{"compound": "ordered Cd₀.₂₅Zn₀.₇₅S", "space_group": "P4̄3m, No. 215", "measured": "Cd0.25Zn0.75S (alloy, P63mc): band gap = 3.2 eV (film, optical absorption)", "method": "HSE06", "calculated lowest direct bandgap [eV]": 2.99}
{"compound": "Ta2Ni7", "space_group": "C2/m", "system": "(20-1) surface, no spin", "method": "r2SCAN", "γ_surf [J/m²]": 2.54}
{"compound": "CaTaPd₆", "space_group": "P4/mmm, No. 123", "method": "r2SCAN", "bulk elastic modulus [GPa]": 149}
{"compound": "Ba₂InNbO₆", "space_group": "Fm3̄m, No. 225", "method": "derived from HSE06, and from the study of self-trapping (r²SCAN, with the carrier's self-interaction removed), with any spin-orbit correction", "calculated separation of the self-trapped hole level from the CBM (any SOC correction included in the gap) [eV]": 3.72}
{"compound": "Pb₅Zr₃Ti₂O₁₅", "space_group": "Cm, No. 8", "method": "r2SCAN", "average volume per atom [Å^3/atom]": 13.8}
{"compound": "Zr₃Ni₂Ge₃", "space_group": "Cmcm, No. 63", "method": "r2SCAN", "bulk elastic modulus [GPa]": 156}
{"compound": "Y₃N₂", "space_group": "P3̄m1, No. 164", "method": "r²SCAN+D4", "bulk elastic modulus [GPa]": 105}
{"compound": "Ag2SnTeS2", "space_group": "Imm2", "method": "HSE06", "calculated lowest direct bandgap [eV]": 0.94, "calculated band gap including spin-orbit coupling [eV]": 0.92}
{"compound": "Rh2Ge", "space_group": "Pnma", "system": "(210) surface, slab: large", "method": "BEEF-vdW, on RPBE's structures", "O adsorption energy (BEEF-vdW) [eV]": 0.82, "adsorption energy ΔE_ads of OH calculated with the BEEF-vdW functional [eV]": 0.24, "BEEF-vdW adsorption energy of O relative to that of OH [eV]": 0.58}
{"compound": "Sr₃Nb₂O₈", "space_group": "R3̄m, No. 166", "system": "gap: G0W0, wavelength: 589, thickness: 500", "method": "r²SCAN with independent particles and G0W0's gap, at 589 nm", "sub-direct-gap refractive index n(589 nm)": 1.88, "birefringence at 589 nm (if below the direct band gap)": 0.025}
{"compound": "Li4OI2", "space_group": "I4/mmm", "system": "scheme: MBD-FI, parts: layers", "method": "HSE06+TS (on r²SCAN+D4's structures)", "remark": "unreliable with an alkali metal", "exfoliation energy per unit area (HSE06+TS-vdW) [meV Å⁻²]": 66.2}
{"compound": "ZrTe3", "space_group": "P21/m", "measured": "band gap = 0 eV (monoclinic, a metal, no gap)", "method": "optB88-vdW", "calculated energy gap [eV]": 0.00}
{"compound": "Ca3Co16MnO32", "space_group": "P1", "method": "r²SCAN+U", "remark": "the magnetic order is undecided", "maximum atomic magnetic moment μ_max [Bohr magnetons]": 4.32, "magnetization [T]": 0.14}
{"compound": "YInO₃", "space_group": "P6₃cm, No. 185", "method": "G0W0@r²SCAN", "calculated smallest vertical QP gap minus fundamental QP gap (G₀W₀ without e–h interaction) [eV]": 0.34}
{"compound": "LiAg₂Sn", "space_group": "P6₃/mmc, No. 194", "measured": "LiAg2Sn (Fm-3m): volume = 17.90 Å³/atom (293 K, diffraction)", "method": "r2SCAN", "average volume per atom [Å^3/atom]": 18.9}
{"compound": "In₂₄ReAs₇Se₂₄", "space_group": "P1, No. 1", "method": "r²SCAN+rVV10", "remark": "the magnetic order is undecided", "maximum atomic magnetic moment μ_max [Bohr magnetons]": 1.35, "magnetization [T]": 0.01, "E(lowest non-FM order) − E(FM) [meV per magnetic atom]": -1}
{"compound": "Ca₆Ag₂Hg(101) slab", "space_group": "Immm, No. 71", "method": "r2SCAN", "E_vac − EF [eV]": 3.09}
{"compound": "FeCo₆In₃(102̄) slab", "space_group": "P2₁/m, No. 11", "method": "r2SCAN", "E_vac − EF [eV]": 4.57}
{"compound": "Ti₅Al₂CN₂", "space_group": "R3̄m, No. 166", "system": "neutral N monovacancy, N-rich regime", "method": "r2SCAN", "defect formation enthalpy ΔHf [eV]": 3.90}
{"compound": "Sc₂FeSi₂", "space_group": "C2/m, No. 12", "method": "r2SCAN", "E_f [eV atom⁻¹]": -0.72}
{"compound": "CaNiVO(PO₄)₂", "space_group": "Pnma, No. 62", "system": "interstitial B", "method": "r²SCAN+U", "ΔV on adding one B atom [Å³]": 17.2, "total magnetic moment of the cell with one extra B atom relative to the pristine cell [Bohr magnetons]": 1}
{"compound": "BaSn(AsO₄)₂", "space_group": "C2/m, No. 12", "method": "r2SCAN", "net spin moment [μB per atom]": 0.00}
{"compound": "BaPt3Cu2", "space_group": "P6/mmm", "system": "(11-20) surface", "method": "r2SCAN", "E_vac − EF [eV]": 3.91}
{"compound": "SnTe₅(112̄2) slab", "space_group": "P3̄m1, No. 164", "method": "r²SCAN+rVV10", "γ_surf [J/m²]": 0.37}
{"compound": "BaSrLaBiO₆", "space_group": "P1̄, No. 2", "method": "HSE06", "calculated energy gap [eV]": 3.56}
{"compound": "Sc₅N₄", "space_group": "R3̄m, No. 166", "method": "r²SCAN+rVV10", "density [g/cm3]": 4.04, "energy relative to competing phases [meV/atom]": 16, "E_coh per atom [eV atom⁻¹]": 6.48, "total density of states (TDOS) at EF [per eV per atom]": 0.29}
{"compound": "Li2ZnSnS4", "space_group": "I-4", "method": "r2SCAN", "shallow-donor binding energy in the hydrogenic effective-mass approximation [meV]": 116.5, "donor Bohr radius [Å]": 8.4, "total (electronic + ionic) dielectric constant ε0 for screening of a point charge": 7.4}
{"compound": "CaSc2O4", "space_group": "Cmcm", "measured": "CaSc2O4 (Pnma): density = 3.89 g/cm³", "method": "HSEsol", "calculated lowest direct bandgap [eV]": 4.64, "density [g/cm3]": 3.99, "energy relative to competing phases [meV/atom]": 19}
{"compound": "Ca₂Pd₂Al", "space_group": "C2/c, No. 15", "method": "r2SCAN", "average volume per atom [Å^3/atom]": 21.7}
{"compound": "La2InN", "space_group": "Cmcm", "method": "r2SCAN", "density [g/cm3]": 6.92, "energy relative to competing phases [meV/atom]": 45, "E_coh per atom [eV atom⁻¹]": 4.83, "total density of states (TDOS) at EF [per eV per atom]": 0.56}
{"compound": "Cu3Au-type Ni₃In", "method": "r2SCAN", "density [g/cm3]": 9.55, "energy relative to competing phases [meV/atom]": 75, "E_coh per atom [eV atom⁻¹]": 4.11, "total density of states (TDOS) at EF [per eV per atom]": 0.65}
{"compound": "P₄S₆", "space_group": "P2₁/m, No. 11", "method": "r²SCAN+rVV10", "density [g/cm3]": 2.24, "energy relative to competing phases [meV/atom]": 16, "E_coh per atom [eV atom⁻¹]": 3.45}